DFT results

## orthorhombic diindium selenide in #58
BEEF-vdW results
mean density of states in a window of roughly ±0.4 eV centred on E$_F$: 0.302 states/eV per atom

## tetragonal Pd$_{10}$Au$_2$SeS in #139, -1% uniaxial strain parallel to [001]
PBEsol results
mean density of states in a window of roughly ±0.4 eV centred on E$_F$: 0.644 states/eV per atom
strain energy per atom: 0.644 meV atom⁻¹
uniaxial normal stress (compression negative): -1.270 GPa

## orthorhombic LaMnGe in #59, up-up-down-down antiferromagnetic order
HSE06 results
mean density of states in a window of roughly ±0.4 eV centred on E$_F$: 0.492 states/eV per atom
spin polarization ratio near the Fermi energy: 2.24 %
max. atomic spin moment m$_s$: 3.816 μB
experimental value: LaMnGe (P4/nmm): ordered moment 3.58 μB (for Mn, 2 K, neutron powder diffraction)

## cubic MoMnAs in #215, -0.75% uniaxial strain parallel to [110]
HSE06 results
mean density of states in a window of roughly ±0.4 eV centred on E$_F$: 0.190 states/eV per atom
strain energy per atom: 0.522 meV atom⁻¹
uniaxial normal stress (compression negative): -1.553 GPa